First-principles data

monoclinic C14H12CoF2O6 (P2_1/c) by r2SCAN+rVV10 → occupation n_3d per Co atom 7.2, DOS-weighted average of E − E_VBM over occupied Co 3d states -1.86 eV, occupation n_1s per H atom 0.6, DOS-weighted average of E − E_VBM over occupied H 1s states -7.25 eV, occupation n_2p per C atom 2.6, DOS-weighted average of E − E_VBM over occupied C 2p states -5.80 eV
tetragonal LiV2F6 (P4_2/mnm) by r2SCAN+U → product of resistivity and electron mean free path along the least favourable axis 199 ×10⁻¹⁶ Ω m², spin polarization P of the electric current 100 %
monoclinic K3Fe2(PO4)3 (C2/c) by r2SCAN+U → occupation n_2p per O atom 5.1, DOS-weighted average of E − E_VBM over occupied O 2p states -2.74 eV
tetragonal CuAuGa2Te4 (I-42m) by r2SCAN+rVV10 → wavelength of the reflectance dip 630 nm, reflectivity at the dip wavelength 31 %
Nb8Mo (I4/mmm) by r2SCAN → plasma energy ħω_p 7.20 eV, rms band velocity at the Fermi level 5.27 ×10⁵ m/s, product of electrical resistivity ρ and carrier mean free path λ 5.42 ×10⁻¹⁶ Ω m², plasma frequency along the direction where it is lowest 6.74 eV, largest principal plasma frequency 8.03 eV, ρλ along the most favorable axis 4.29 ×10⁻¹⁶ Ω m²
K2Mn3F8 (C2/m) by r2SCAN+U → mean atoms-in-molecules (AIM) basin volume for K 20.0 Å^3, mean atoms-in-molecules (AIM) basin volume for Mn 10.4 Å^3, mean atoms-in-molecules (AIM) basin volume for F 16.6 Å^3
tetragonal LaPt2Si3 (I4/mmm) by r2SCAN → Vzz at the La nucleus 1.40 ×10²¹ V/m², EFG asymmetry (La) 0.00, abs(CQ) for La 6.98 MHz, La NQR frequency ν_NQR (highest line) 1.50 MHz
hexagonal ZrS2 (P6_3mc) by r2SCAN+rVV10 → bulk modulus 37 GPa; vs lab value: ZrS2 (P-3m1): bulk modulus = 32.7 GPa (powder, synchrotron XRD without pressure medium)